Within DFT-PBEsol, Co5Sc6 (space group I4/mmm, no. 139) (remark: the magnetic order is undecided) is found to have a max. atomic moment of 0.58 μB, a volume magnetization μ0M of 0.10 T, a magnitude of the spin polarisation P at the Fermi energy of 47 % and an energetic preference for ferromagnetism over the lowest-lying alternative ordering of 1 meV per magnetic atom.

Within r²SCAN+U+rVV10, Cr8F48Mg3Sr (space group P-1, no. 2) (remark: the magnetic order is undecided) is found to have a max. atomic moment of 0.84 μB, a volume magnetization μ0M of 0.13 T and an energetic preference for ferromagnetism over the lowest-lying alternative ordering of 1 meV per magnetic atom.

Cl2CrI (space group C2/m, no. 12) was studied in r²SCAN+U+rVV10, where its max. atomic moment equals 2.83 μB, its volume magnetization μ0M equals 0.00 T and its energetic preference for ferromagnetism over the lowest-lying alternative ordering equals -1 meV per magnetic atom.

Mn2VO5 (space group Pnma) was studied in hybrid DFT (HSE06) (remark: the magnetic order is undecided), where its max. atomic moment equals 4.18 μB, its volume magnetization μ0M equals 0.12 T and its energetic preference for ferromagnetism over the lowest-lying alternative ordering equals -28 meV per magnetic atom.

Within r²SCAN+rVV10, olivine-type Mn2SiS4 (space group Pnma) is found to have a max. atomic moment of 4.32 μB, a volume magnetization μ0M of 0.00 T and an energetic preference for ferromagnetism over the lowest-lying alternative ordering of -73 meV per magnetic atom.

perovskite KO3U was studied in DFT (r2SCAN) (remark: the magnetic order is undecided), where its max. atomic moment equals 0.92 μB, its volume magnetization μ0M equals 0.00 T and its energetic preference for ferromagnetism over the lowest-lying alternative ordering equals -15 meV per magnetic atom. When it is measured, the ordered moment is 0.2 μB (for U, roughly, at a low temperature, by neutron diffraction, on a powder).

MnRh36Sn23 (space group R3, no. 146) was studied in DFT (r2SCAN), where its max. atomic moment equals 3.86 μB, its volume magnetization μ0M equals 0.05 T, its magnitude of the spin polarisation P at the Fermi energy equals 10 % and its energetic preference for ferromagnetism over the lowest-lying alternative ordering equals 5 meV per magnetic atom.

Within DFT (r2SCAN), Mn2Ni9W (space group P4/mmm, no. 123) (remark: the magnetic order is undecided) is found to have a max. atomic moment of 3.56 μB and an energetic preference for ferromagnetism over the lowest-lying alternative ordering of -2 meV per magnetic atom.